BiSbTe3 (#10) by optB88-vdW -> lowest optical phonon at the zone centre (negative if imaginary) 28.95 cm⁻¹
MnCo2Ni2 (C2/m) by DFT-HSE06 (remark: doubtful) -> volume 12 Å³/atom
Sr2K2NiO2Te2 (#139) by DFT-r2SCAN (remark: not the ground state; without LO-TO splitting) -> highest zone-center phonon 336 cm-1
MgCu2SiSe4 (#121) by DFT-r2SCAN -> volume 22 Å³/atom [expt.: MgCu2SiSe4 (Pmn21): volume = 21.98 Å³/atom (293 K, diffraction)]
NiRh2 (#71), using the IrRh2 cell parameters by DFT-PBEsol -> density of states within about 0.2 eV of the Fermi level 1.978 states/eV per atom, mean Fermi velocity 2.402 10⁵ m/s, spin polarisation near the Fermi level 2.32 %, largest spin moment on one atom 0.276 μB, Drude plasma energy (mean over directions) 5.576 eV, resistivity times mean free path, ρλ (mean over directions) 4.986 10⁻¹⁶ Ω m²
Mg2AuN (#166) by DFT-r2SCAN -> volume 14 Å³/atom
RuNiCu (I4mm) by optB88-vdW -> formation energy 0.2 eV/atom
LiZrSe2 (#164), uniaxially strained by -1.5% along [0001] by DFT-HSE06 -> volume 20 Å³/atom
LaAlO3 (#11) by DFT-r2SCAN (remark: without LO-TO splitting) -> highest zone-center phonon 741 cm-1
Na4SrP2 (#166) by DFT-PBEsol -> lowest optical phonon at the zone centre (negative if imaginary) 82.41 cm⁻¹
HfZn2 (#164) by DFT-PBEsol -> volume 16 Å³/atom [expt.: HfZn2 (Fd-3m): volume = 16.34 Å³/atom (diffraction)]
HfCdNAs (#166) by PET-OMat-S (machine-learned potential) -> lowest optical phonon at the zone centre (negative if imaginary) 24.72 cm⁻¹
Ga2PN (#123), -1.2% (001) biaxial strain by DFT-r2SCAN -> volume 13 Å³/atom
TiVW2 (#123) by DFT-PBEsol -> density of states within about 0.2 eV of the Fermi level 1.236 states/eV per atom, mean Fermi velocity 4.443 10⁵ m/s, Drude plasma energy (mean over directions) 7.625 eV, Drude plasma energy (in the basal plane) 7.778 eV, Drude plasma energy (along c) 7.308 eV, resistivity times mean free path, ρλ (mean over directions) 4.790 10⁻¹⁶ Ω m²
LiCdPTe4 (#82) by HSE12 (remark: without LO-TO splitting) -> highest zone-center phonon 382 cm-1
MgZn2Se3 (I-4m2), -1% biaxial strain in the (001) plane by DFT-PBEsol -> theoretical band gap 1.6 eV